Simulation summary

With HSE03, we obtain for a two-dimensional (2D) nanosheet of InGaS$_{2}$ (cell parameters taken from InGaSe$_{2}$) a theoretical lowest direct bandgap of 1.771 eV.
Calculations on ZrSe$_{2}$ [Fm-3m] with LDA (VWN) yield an average band velocity magnitude at E$_{F}$ of 3.363 10⁵ m/s.
With DFT-PBE, we obtain for hexagonal Y$_{2}$O$_{3}$ [P-3m1] (ε$_{biax}$ = -0.5% in the (0001) plane) a strain along the (0001) plane normal of 0.535 %.
Calculations on rock-salt TlBr [Fm-3m] (uniaxial strain ∥ [001]: +2.4%, transverse dimensions constant) with DFT-PBE yield a lowest optical phonon frequency at Γ (imaginary shown as negative) of 30.20 1/cm and a mean electronic dielectric constant ε$_{∞}$ of 4.479. Experimentally, unstrained TlBr (Pm-3m) has an electronic permittivity of 5.34 (290 K).
With DFT-PBE, we obtain for Ba$_{2}$Hf$_{2}$O$_{5}$S [I4/mmm] (uniaxial strain ε = -1.5% along [110]) a harmonic mean of the directional hole effective masses of 0.504 m_0, a strain energy of 2.935 meV atom⁻¹ and a uniaxial stress (tension positive) of -3.764 GPa.
Calculations on α-GeTe [R3m] (-1.6% biaxial strain in the (0001) plane) with DFT-PBEsol yield a unit-cell parameter a of 4.096 angstrom, a unit-cell edge length c of 10.63 angstrom, a volumetric mass density of 6.461 g/cm³, an average nearest-neighbour interatomic distance of 2.810 angstrom, a smallest first-neighbour distance of germanium of 2.810 angstrom and a longest Ge bond length in the first coordination shell of 3.113 angstrom. Experiment gives unstrained GeTe (R3m) a = 4.16, c = 10.677 Å (powder XRD) and a density of 6.2 g/cm³ (approximate).
Calculations on K$_{2}$PtC$_{2}$ [P-3m1] with DFT-PBE yield a conduction-band effective mass of 0.26 m_0.
With PW91, we obtain for Nb$_{4}$CN$_{3}$ [P3m1] a density of states within about 0.4 eV of the Fermi energy of 0.422 states/eV per atom.
With vdW-DF-cx, we obtain for LiSbTe$_{2}$ [P-3m1] (uniaxial strain ε = -1% along [0001]) (remark: without LO-TO splitting) a highest phonon wavenumber at q = 0 (without LO–TO splitting) of 294 1/cm.
Calculations on NaCuH2S2 [Pccm] (+1% biaxial strain in the (010) plane) with HSE03 yield a theoretical lowest direct bandgap of 2.838 eV.
With DFT-PBE, we obtain for NiSi$_{2}$ [I4/mmm] a density of states within about 0.2 eV of the Fermi energy of 0.548 states/eV per atom, an average band velocity magnitude at E$_{F}$ of 6.246 10⁵ m/s and an E − E$_{fluorite}$ of 362.4 meV atom⁻¹.
Calculations on NiY2O4 [I4/mmm] with DFT-PBEsol (remark: doubtful) yield an E$_{form}$ of -2.7 eV/atom.
With DFT-PBEsol, we obtain for Sn6SSe3Te2 [Cm] (on the lattice of Ge6SSe3Te2) an average nearest-neighbour interatomic distance of 2.824 angstrom and a mean distance between the Sn site and its first-shell neighbors of 2.850 angstrom.
With DFT-PBE, we obtain for Ta$_{6}$ZrSiC$_{4}$ [P-6m2] an E$_{form}$ of -0.5 eV/atom.
Calculations on MgNb$_{3}$ [Pm-3n] (ε$_{biax}$ = +2% in the (001) plane) with DFT-PBEsol yield a volumetric mass density of 6.958 g/cm³, an average nearest-neighbour interatomic distance of 2.625 angstrom, a smallest first-neighbour distance of niobium of 2.525 angstrom, a longest Nb bond length in the first coordination shell of 3.270 angstrom and a strain along the (001) plane normal of -2.601 %.
Calculations on Ge$_{2}$SSe [P2$_{1}$/m] (uniaxial strain ∥ [100]: -2.4%, transverse dimensions constant) with rev-vdW-DF2 yield an average nearest-neighbour interatomic distance of 2.493 angstrom, a smallest first-neighbour distance of sulfur of 2.448 angstrom and a longest S bond length in the first coordination shell of 2.491 angstrom.